Simulation summary

Formula & Symmetry & System & Functional & Remark & Result & experimental value \\
\hline
HfZr2N3 & P-3m1 & - & DFT-PBEsol & - & lattice constant a 3.204 Å; lattice constant c 7.866 Å & - \\
L10 AuCu & P4/mmm & (110) surface, 8.0 Å film & DFT-PBEsol & - & surface energy 1.42 J/m² & - \\
monoclinic aluminium niobate & C2/m, No. 12 & (001) slab, slab thickness = 18.5 Å & DFT-PBEsol & - & electron affinity 3.65 eV & - \\
rhombohedral SnCdSeTe & R3m, No. 160 & Sn$_\text{Se}^{×}$, 28-atom supercell & r²SCAN+SOC & - & density of states within about 0.4 eV of the Fermi level 0.199 states/eV per atom & - \\
monoclinic ordered Sn$_{0.5}$Ge$_{0.5}$Te & Pm, No. 6 & - & PET-OMAD-S (machine-learned potential) & - & volume 28.9 Å³ per atom & - \\
FeB-type hafnium monosilicide & - & - & DFT-PBE & - & volume 17.2 Å³ per atom & volume 16.97 Å³/atom (diffraction) \\
WSeTe & - & W$_\text{Se}^{×}$ in a sheet, 36-atom supercell & DFT (r2SCAN) & doubtful & work function 4.21 eV & - \\
chalcopyrite copper gallium selenide & - & (110) slab, slab thickness = 8.0 Å & rev-vdW-DF2 & - & electron affinity 4.22 eV & CuGaSe2 (I-42d): electron affinity 4 eV \\
monoclinic ordered Zr$_{0.5}$Ti$_{0.5}$O$_{2}$ & P2$_{1}$, No. 4 & (001) slab, slab thickness = 10.3 Å & DFT-PBE & - & ionization potential 4.31 eV & - \\
GeSSe & P3m1 & neutral S vacancy (site 2 of 2), 24-atom cell & rev-vdW-DF2 & - & density of states within about 0.4 eV of the Fermi level 0.234 states/eV per atom & - \\
3R-MoSSe & R3m & sheet, 1 layer & r²SCAN+rVV10 & doubtful & electron affinity 3.70 eV & - \\
tetragonal Fe$_{2}$CoNi & P4/mmm, No. 123 & - & EAM (force field) & - & bulk modulus 140 GPa & - \\
rhombohedral BiSbSe$_{2}$Te & R3m, No. 160 & ultrathin sheet, thickness 1 layer & DFT (LDA) & - & calculated band gap 0.81 eV & bulk BiSbSe2Te (alloy, R-3m): band gap 0.26 eV (5 K, onset of infrared transmittance) \\
rhombohedral ZrTi$_{2}$NbN$_{4}$ & R3m, No. 160 & - & DFT-PBEsol & - & lowest optical phonon at the zone centre (negative if imaginary) 139.8 cm⁻¹ & - \\
Bi3Sb3Se3TeS5 & - & sheet & DFT (LDA) & doubtful & ionization potential 5.80 eV & - \\
cubic LiIrGa$_{2}$ & Fm-3m, No. 225 & (110) slab, slab thickness = 8.5 Å & DFT (r2SCAN) & - & mean distance to the nearest neighbour 2.552 Å; distance between the film's outermost nuclei 6.903 Å; shortest distance between two atoms 2.495 Å & - \\
Bi2Sb4Se6Te3 & C2/m & - & r²SCAN+D3(BJ) & - & calculated smallest direct gap 0.506 eV & - \\
trigonal HfSnSe$_{3}$Te & P3m1, No. 156 & - & rev-vdW-DF2 & - & density of states within about 0.4 eV of the Fermi level 0.152 states/eV per atom & - \\
SnGe3 & P3m1 & - & MACE-MPA-0 (machine-learned potential) & - & volume 26.3 Å³ per atom & - \\
In & Fm-3m & Hg substituting for In, 1 in 27 & DFT (r2SCAN) & - & substitution energy 0.08 eV & - \\
monoclinic ordered Sn$_{0.5}$Si$_{2.5}$N$_{4}$ & Pm, No. 6 & - & DFT-PBEsol & - & shear modulus (Hill average) 88.11 GPa; Young's modulus (Hill average) 227.9 GPa; Poisson's ratio (Hill average) 0.293; Vickers hardness (empirical estimate) 13.30 GPa & - \\
cubic Cs$_{2}$CdHgCl$_{6}$ & Fm-3m, No. 225 & - & HSE06@PBE & - & calculated band gap 1.67 eV & - \\
hexagonal ScIn$_{2}$GaO$_{6}$ & P-6m2, No. 187 & - & DFT-PBE & - & elastic constant C33 241.6 GPa; elastic constant C44 71.90 GPa; Poisson's ratio (Hill average) 0.322; longitudinal speed of sound in a polycrystal 6.486 km/s; transverse speed of sound in a polycrystal 3.324 km/s; elastic Debye temperature 475.9 K & - \\
B2 AlCo & Pm-3m, No. 221 & - & PET-MAD-S 1.6 (machine-learned potential) & - & volume 11.2 Å³ per atom & - \\
rhombohedral IGZO (InGaZnO$_{4}$) & R3m, No. 160 & (11-20) slab, slab thickness = 5.0 Å & DFT (LDA) & doubtful: it includes the strain energy of another functional's geometry & surface energy 1.55 J/m² & - \\
hexagonal hafnium mononitride (HfN) & P6$_{3}$mc, No. 186 & (11-20) slab, slab thickness = 5.2 Å & DFT-PBE & - & work function 3.07 eV & HfN (Fm-3m): work function 3.7 eV \\
monoclinic NiCu$_{5}$ & C2/m, No. 12 & (010) slab, slab thickness = 3.6 Å & DFT-PBEsol & doubtful & density of states within about 0.2 eV of the Fermi level 0.436 states/eV per atom & - \\
monoclinic indium monosulfide (InS) & C2/m, No. 12 & - & PBE+D3(BJ) & - & lattice constant a 11.67 Å; lattice constant b 3.969 Å; lattice constant c 4.243 Å; density 5.316 g/cm³; mean distance to the nearest neighbour 2.550 Å; β of the conventional cell 111.0 ° & InS (orthorhombic, Pnnm): density 5.2 g/cm³ (298 K) \\
trigonal InGa$_{2}$Al$_{3}$P$_{6}$ & P31m, No. 157 & - & GFN1-xTB (tight binding) & - & volume 22.4 Å³ per atom & - \\
LiGaS2 & Pmn21 & (100) surface, 13.3 Å film & HSE06@PBE & - & ionization potential 6.78 eV & - \\
monoclinic ordered Sb$_{2}$S$_{1.5}$Se$_{1.5}$ & P2/m, No. 10 & ultrathin sheet, 2L & PBE+D3(BJ) & - & ionization potential 5.29 eV & - \\
tetragonal TaFeSb & I-4m2, No. 119 & Ta$_\text{Fe}^{×}$, 24-atom supercell, -0.5% in-plane biaxial strain, (001)-oriented in the ordered crystal's frame & DFT-PBEsol & doubtful: the moment doesn't fit the electron count, so bands are partly filled on this k-mesh & net spin moment of the cell 1.187 μB; largest spin moment on one atom 0.280 μB & - \\